| Formula | Symmetry | System | Method | Result | measured |
|---|---|---|---|---|---|
| 1T-NbTe2 | P-3m1 | - | HSE06+D3(BJ) | volume 23.9 Å³ per atom | NbTe2 (C2/m): volume = 26.20 Å³/atom (diffraction) |
| tetragonal Al₂GeS | No. 122 | -1.5% equibiaxial strain in (110), other strain components zero | PBE0+SOC | calculated band gap 2.35 eV | - |
| orthorhombic KCuS | No. 63 | - | LDA | formation energy -0.77 eV per atom | - |
| trigonal Sr₃TiSn₂O₉ | No. 164 | - | rigid-ion Morse (force field) | shear modulus (Hill average) 92.36 GPa; Young's modulus (Hill average) 232.2 GPa; elastic constant C11 285.9 GPa; elastic constant C12 98.86 GPa; elastic constant C13 93.24 GPa; elastic constant C33 291.6 GPa | - |
| tetragonal Cs₂MnI₅Br | No. 107 | - | HSE03 | net magnetic moment 0.33 μB per atom | - |
| rhombohedral TlPbBr₃ | No. 161 | - | r2SCAN+rVV10 | mean electron effective mass 1.06 electron masses | - |
| cubic ZrV₃C₄ | No. 221 | at the lattice parameters of TaV₃C₄ | PBEsol | density of states within about 0.2 eV of the Fermi level 0.515 states/eV per atom | - |
| cubic RhAl₃ | No. 223 | - | LAK | density of states within about 0.2 eV of the Fermi level 0.155 states/eV per atom | - |